Calculated properties

Formula & Symmetry & Case & Functional & Calculated E_g [eV] & experimental value \\
\hline
Be3SiPS2Br3 & I212121 & - & hybrid DFT (HSE06) & 3.93 & - \\
Cu2SiTe3 & Imm2 & - & hybrid DFT (HSE06) & 0.05 & - \\
Li16Zn8Al16Se37S2 & P1 & - & hybrid DFT (HSE06) & 3.15 & - \\
CuAu-I Ga0.5Al0.5As & - & - & hybrid DFT (HSE06) & 1.85 & - \\
lutetium indium zirconium nitride (LuInZr2N2) & P63/mmc & - & DFT (r2SCAN) & 0.00 & - \\
LiCu3BeSi2SeS6 & Cc & - & hybrid DFT (HSE06) & 1.86 & - \\
Ag13Cu4Te3I15 & Pmm2 & - & r2SCAN+rVV10 & 0.00 & - \\
CuAlTeS & Pmc21 & - & hybrid DFT (HSE06) & 1.10 & - \\
ordered K1.75Li0.25Pb2O3 & R3 & - & G0W0 with spin-orbit coupling & 2.54 & - \\
Ni16Be8Si8H & I4mm & spin-paired calculation & DFT (r2SCAN) & 0.00 & - \\
WRu6Si & P-6m2 & - & DFT (r2SCAN) & 0.00 & - \\
ordered LiGa0.25Al0.75TeSe & P1 & - & HSE06+D3 & 2.98 & - \\
sodium tantalum sulfide (Na3TaS4) & P-421c & - & hybrid DFT (HSE06) & 3.18 & - \\
calcium aluminum hafnium oxide (Ca2Al2Hf2O9) & Pbcn & - & hybrid DFT (HSE06) & 6.84 & - \\
silver vanadium telluride (Ag3VTe4) & P-43m & - & DD-r2SCANH with spin-orbit coupling & 1.33 & - \\
ordered LiSrSc0.5Al0.5N2 & P21 & - & hybrid DFT (HSE06) & 3.24 & - \\
Zr3O3N2 & Cmcm & - & DD-r2SCANH with spin-orbit coupling & 4.65 & - \\
KBa2Bi5O12 & P1 & - & hybrid DFT (HSE06) & 0.91 & - \\
CsKSr2Mg8Al6Si2N16 & P2/m & - & DFT (r2SCAN) & 3.10 & - \\
alpha-MoO3 & - & - & hybrid DFT (HSE06) & 4.19 & optical gap = 3.1 eV (α, orthorhombic, powder, 298 K, approximate, UV-Vis diffuse reflectance) \\
zirconium lead carbide (Zr3Pb2C2) & R-3m & - & DFT (r2SCAN) & 0.00 & - \\
sodium indium antimonide (Na3InSb2) & Ibam & - & hybrid DFT (HSE06) & 0.63 & - \\
iridium oxide (IrO3) & R-3c & - & hybrid DFT (HSE06) & 0.00 & - \\
ordered Mg0.75Cd0.25In2S4 & P2/m & - & r2SCAN+rVV10 & 1.13 & - \\
vanadium sulfide (V5S6) & P-31c & - & hybrid DFT (HSE06) & 0.50 & - \\
Sb2O3 & Fd-3m & - & hybrid DFT (HSE06) & 4.12 & optical gap = 4.0 eV (roughly, for indirect transitions, at an unstated temperature, by optical measurements) \\
copper cobalt oxide (CuCoO2) & P63/mmc & - & hybrid DFT (HSE06) & 2.45 & - \\
lithium zinc niobium sulfide (Li3Zn4NbS8) & P-4 & - & DFT (r2SCAN) & 1.24 & - \\
Os3Ge3As4 & Im-3m & - & hybrid DFT (HSE06) & 0.00 & - \\
copper rhenium oxide (CuReO4) & P3121 & - & hybrid DFT (HSE06) & 2.66 & - \\
Hf3AsS3 & P63/m & - & DFT (r2SCAN) & 0.00 & - \\
beryllium sulfide (BeS) & R3m & - & DFT (r2SCAN) & 4.22 & BeS (F-43m): band gap = 5.5 eV \\